First-principles data

Formula & Symmetry & System & lab value & Functional & Remark & Result \\
\hline
ordered Sc$_{0.5}$Al$_{0.5}$N & P4/mmm, #123 & (110) surface plane, slab thickness = 8.5 Å & - & PET-OMAD-S+D3(BJ) (machine-learned potential) & - & surface energy 1.78 J/m2 \\
AgCuAl$_{2}$O$_{4}$ & P$\bar{6}$m2, #187 & neutral O self-interstitial, relative to the pure elements, supercell of 32 atoms & - & PBE+D3 & doubtful: it includes the strain energy of another functional's geometry & formation energy 0.48 eV \\
CaFe$_{2}$PAs & I4mm, #107 & - & - & DFT-PBE & - & lowest optical phonon at the zone centre (negative if imaginary) 171.9 cm⁻¹ \\
hcp Ru & P63/mmc & - & band gap = 0 eV (a metal, no gap) & DFT-PBEsol & - & calculated band gap 0.00 eV \\
nickel & - & (111) surface slab, ~14 Å thick, outermost Ni replaced by Ru & - & DFT (LDA) & - & density of states within about 0.2 eV of the Fermi level 1.592 states/eV per atom; spin polarisation near the Fermi level -33.37 %; largest spin moment on one atom 0.524 μB \\
Y$_{2}$Al$_{3}$As$_{2}$ & - & (001) surface slab, about 14 Å thick, orientation given in the ordered crystal's axes, with antimony in place of the outermost arsenic & - & DFT-PBEsol & - & mean distance to the nearest neighbour 2.786 Å; height between the outermost atoms 12.72 Å; distance from a replaced site to the nearest atom of the rest of the film 2.806 Å \\
Ta2Mo3 & Fmmm & (010) surface, 9.2 Å film & - & LDA (VWN) & doubtful: it includes the strain energy of another functional's geometry & surface energy 2.96 J/m2 \\
hcp metallic silver & - & (11$\bar{2}$0) surface plane, slab thickness = 4.4 Å & - & WC & doubtful & density of states within about 0.2 eV of the Fermi level 0.316 states/eV per atom \\
Bi$_{2}$As$_{2}$Se$_{3}$Te$_{3}$ & Pm, #6 & - & - & HSEsol & - & calculated band gap 0.25 eV \\
HfPdSi & Pnma & (010) surface, 7.8 Å film & - & MACE-MPA-0 (machine-learned potential) & - & surface energy 2.11 J/m2 \\
CGeSi$_{6}$ & P3m1, #156 & In-for-Ge substitution, substitution level 1/4 & - & DFT-PBEsol & doubtful: it includes the strain energy of another functional's geometry & substitution energy 1.30 eV \\
Pd$_{5}$CdSe & P4/mmm, #123 & Pt-for-Pd substitution (11-fold site), 20% Pt-doped & - & LDA+SOC & - & density of states within about 0.4 eV of the Fermi level 0.380 states/eV per atom \\
sphalerite-type cadmium(II) telluride & - & (110) surface plane, slab thickness = 20.6 Å & - & DFT-PBE & - & surface energy 0.25 J/m2 \\
3R-moly disulfide & - & 2D slab, 1 layer thick & - & PET-MAD-S 1.6+D3(BJ) (machine-learned potential) & - & cleavage energy 0.47 J/m2 \\
LiFeSSe & P3m1, #156 & - & - & DFT (r2SCAN) & - & density of states within about 0.2 eV of the Fermi level 0.571 states/eV per atom; mean Fermi velocity 3.704 10⁵ m/s \\
w-boron nitride & - & (10$\bar{1}$0) surface plane, slab thickness = 11.0 Å & - & DFT (r2SCAN) & - & mean distance to the nearest neighbour 1.508 Å; distance between the film's outermost nuclei 9.442 Å; shortest distance between two atoms 1.388 Å \\
CdMg$_{3}$STe$_{3}$ & Pmm2, #25 & - & - & DFT-PBE & - & bulk modulus 38 GPa \\
defect chalcopyrite cadmium indium telluride & I$\bar{4}$, #82 & Ga-for-Cd substitution, substitution level 1/5 & - & DFT (r2SCAN) & - & lattice constant a 6.338 Å; lattice constant c 12.62 Å; mean distance from the doped site to its 4 nearest neighbours 2.705 Å; change in volume per atom -0.556 % \\
platinum & - & (111) surface slab, ~12 Å thick, outermost Pt replaced by Ni & - & DFT-PBE & - & mean distance to the nearest neighbour 2.618 Å; height between the outermost atoms 8.660 Å; distance from a replaced site to the nearest atom of the rest of the film 2.571 Å \\
body-centered cubic elemental tantalum & - & - & - & DFT (r2SCAN) & - & density of states within about 0.2 eV of the Fermi level 1.233 states/eV per atom; mean Fermi velocity 6.312 10⁵ m/s \\
vanadium(IV) oxide & - & (100) surface slab, ~11 Å thick, outermost O replaced by S & - & DFT (LDA) & doubtful: the cells may be in different spin or electronic states, so their differences needn't come from the stated change & net magnetic moment 0.21 μB/atom \\
BaScO$_{2}$I & Cmcm, #63 & (100) surface plane, slab thickness = 12.1 Å & - & HSEsol & - & calculated smallest direct gap 3.037 eV \\
copper silver sulfide & Cmcm, #63 & neutral missing Cu atom, 24-atom simulation cell & - & DFT (r2SCAN) & - & mean outward shift of the defect site's first shell of neighbours -0.030 Å; largest shift of a host atom 0.292 Å \\
GeGa2Te4 & R3m & - & - & rev-vdW-DF2 & - & lattice constant a 4.074 Å; lattice constant c 39.59 Å; density 6.324 g/cm³; mean distance to the nearest neighbour 2.801 Å; mean spacing of the layers 13.20 Å \\